DFT results

- NaBiF₂Br₂ (space group P4mm, no. 99), -1% biaxial strain in the (001) plane: DFT-PBEsol lowest Γ-point phonon frequency excluding acoustic modes (imaginary reported as negative) 48.90 cm-1
- MoVP2I2 (space group P-6m2), at 0.5 GPa: DFT-r2SCAN average DOS within approximately ±0.2 eV of the Fermi level 0.426 states/eV per atom, spin polarization near the Fermi level 96.96 %, largest local spin magnetic moment μ_spin 1.671 μ_B
- B2 CoGa, -3.6% uniaxial strain along [110]: DFT-PBE average DOS within approximately ±0.2 eV of the Fermi level 0.550 states/eV per atom, ⟨v_F⟩ 3.246 10⁵ m/s, energy relative to the unstrained structure 6.036 meV per atom, uniaxial stress (tension positive) -4.760 GPa
- Fe₆GaSn (space group P4/mmm, no. 123): DFT-PBEsol total magnetic moment per atom 1.68 Bohr magnetons per atom
- HgGaSe₂ (space group I4̄2m, no. 121): DFT-PBE ΔE_f -0.23 eV atom⁻¹
- In₂AlAsSb₂ (space group P3m1, no. 156): DFT-PBEsol average DOS within approximately ±0.2 eV of the Fermi level 0.045 states/eV per atom, G_Hill 23.19 GPa, VRH Young's modulus 60.06 GPa, elastic tensor component C11 81.57 GPa, elastic tensor component C12 33.09 GPa, elastic tensor component C13 29.12 GPa
- face-centered cubic aluminium: DFT-r2SCAN volume per atom 15.9 A^3/atom; vs measured: volume = 16.60 Å³/atom (diffraction)
- ordered HfS₀.₅Se₀.₇₅Te₀.₇₅ (space group P3m1, no. 156): DFT (LDA) (remark: doubtful: it includes the strain energy of another functional's geometry) ΔE_f -1.21 eV atom⁻¹